Calculated properties

W2IrAg in Pmmm by WC -> calculated band gap 0.0 eV
CsRb2TlCl4 in I4/mmm by DFT (PBEsol) -> elastic constant C33 40.99 GPa, elastic constant C44 4.33 GPa, highest zone-centre vibration of the computed cell 146.3 cm⁻¹, Poisson's ratio (Hill average) 0.307, longitudinal speed of sound in a polycrystal 2.709 km/s, transverse speed of sound in a polycrystal 1.430 km/s
CsRb2InBr4 in P2/m by TASK -> electron effective mass 0.91 m_e
ScIn2AlN4 in Cmmm by HSE06 hybrid DFT -> calculated band gap 2.1 eV
Cu2SnTe3 in Imm2, pressure: 1.5 GPa by PET-OMat-S (machine-learned potential) (remark: without LO-TO splitting) -> highest zone-center phonon 181 cm-1
ordered W0.75Mo0.25 in Pm-3n by HSE06 hybrid DFT (remark: doubtful: it includes the strain energy of another functional's geometry) -> formation energy 0.2 eV/atom
Mg3Ni2Pd4Sb3 in Imm2 by GAM -> density of states within about 0.4 eV of the Fermi level 0.386 states/eV per atom, energy of mixing from MgPd2Sb and MgNi2Sb in the Fm-3m structure 28.27 meV/atom
alpha-cristobalite silicon(IV) oxide, (100) plane strained biaxially by +2% by LAK -> calculated smallest direct gap 5.717 eV [measured: unstrained SiO2 (P42/mnm): optical gap = 8.75 eV (single crystal, 290 K, optical absorption threshold)]
MgHgZnSe3 in Cm by PET-OMAD-S (machine-learned potential) -> formation energy -0.7 eV/atom
FeAlO4 in P2_1/c by DFT (PBEsol) (remark: not the ground state) -> magnetic moment 0.5 μB/atom
InAlPAs in Pmm2, (010) plane strained biaxially by -1.2% by r2SCAN meta-GGA -> energy relative to the unstrained cell 3.238 meV/atom, mean in-plane stress, positive in tension -1.791 GPa
manganese fluorotitanate in Fm-3m by DD-r2SCANH -> largest spin moment on one atom 4.526 μB
CoNi5 in P-6m2 by EAM (force field) -> elastic constant C44 56.42 GPa, Poisson's ratio (Hill average) 0.306, longitudinal speed of sound in a polycrystal 5.409 km/s, transverse speed of sound in a polycrystal 2.861 km/s, elastic Debye temperature 428.1 K
LaLiSTe in R-3m by PBE0-1/3 -> calculated band gap 4.1 eV
TaMoN2 in Pmm2 by BLYP (remark: doubtful: it includes the strain energy of another functional's geometry) -> formation energy -0.8 eV/atom
Al3BN2P2 in P-4m2 by DFT (PBEsol) -> volume 13 Å³/atom
monoclinic wolframite scandium orthoniobate, (001) plane strained biaxially by +2% by r2SCAN meta-GGA (remark: without LO-TO splitting) -> highest zone-center phonon 800 cm-1
SrLa2InN in P4/mmm by DFT (PBEsol) (remark: without LO-TO splitting) -> highest zone-center phonon 272 cm-1
rock-salt baria in Fm-3m, (001) plane strained biaxially by +1% by TASK -> calculated smallest direct gap 3.281 eV [measured: unstrained BaO (NaCl type, Fm-3m): smallest direct gap = 3.98 eV (single crystal, 2 K, direct gap at X point)]
SrIrZn2 in R3m, -3% biaxial strain in the (0001) plane by SevenNet-l3i5 (machine-learned potential) -> energy relative to the unstrained cell 25.05 meV/atom, mean in-plane stress, positive in tension -5.870 GPa
Ca2Rh3In in R-3m by PET-OMat-S (machine-learned potential) -> lowest optical phonon at the zone centre (negative if imaginary) 61.79 cm⁻¹
ordered W0.25Mo0.75N in Pmm2 by MACE-MPA-0 (machine-learned potential) -> shear modulus (Hill average) 205.0 GPa, Young's modulus (Hill average) 530.1 GPa, Poisson's ratio (Hill average) 0.293, longitudinal speed of sound in a polycrystal 7.948 km/s, transverse speed of sound in a polycrystal 4.303 km/s, elastic Debye temperature 666.0 K
Ti2Mo2S5Se3 in P3m1, +3.38% shear, axes [11-20] and [1-100] by r2SCAN+D3(BJ) -> density of states within about 0.4 eV of the Fermi level 0.234 states/eV per atom, energy relative to the unstrained cell 4.119 meV/atom, shear stress 2.029 GPa
TiCd2 in P6/mmm by r2SCAN meta-GGA -> magnetic moment 0.5 μB/atom
CaAgZn2 in R-3m by r2SCAN meta-GGA -> density 5.429 g/cm³, mean distance to the nearest neighbour 2.719 Å, lattice constant a 4.439 Å, lattice constant c 14.99 Å, mean distance from the Ca site to its 8 nearest neighbours 3.181 Å
YAlSi2 in P-3m1 by SevenNet-l3i5 (machine-learned potential) (remark: without LO-TO splitting) -> highest zone-center phonon 310 cm-1
Pd4AuCu in P4/mmm by PET-MAD-S 1.6 (machine-learned potential) -> shear modulus (Hill average) 44.86 GPa, Young's modulus (Hill average) 123.1 GPa, elastic constant C11 218.6 GPa, elastic constant C12 112.0 GPa, elastic constant C13 147.7 GPa, elastic constant C33 189.3 GPa
Ta2CO in P3m1 by r2SCAN meta-GGA -> resistivity from phonons at 300 K (in the basal plane) 45.76 μΩ cm, resistivity from phonons at 300 K (along c) 119.7 μΩ cm, electron-phonon coupling constant λ 0.291, electrons' mean free path at 300 K 8.632 nm
dicopper tin trisulfide in Imm2, pressure: 12 GPa by r2SCAN meta-GGA -> volume 18 Å³/atom [measured: Cu2SnS3 (Cc) at ambient pressure: volume = 20.06 Å³/atom (293 K, diffraction)]
ZnAlAsS in R3m by HSE06 hybrid DFT -> calculated band gap 2.3 eV
ordered Sc0.5Ga0.5N in Cmmm by GW (G0W0@HSE06) -> calculated band gap 2.3 eV
Zr8Pt2AgAu in I4/mmm, -2.4% biaxial strain in the (100) plane by r2SCAN meta-GGA (remark: without LO-TO splitting) -> highest zone-center phonon 240 cm-1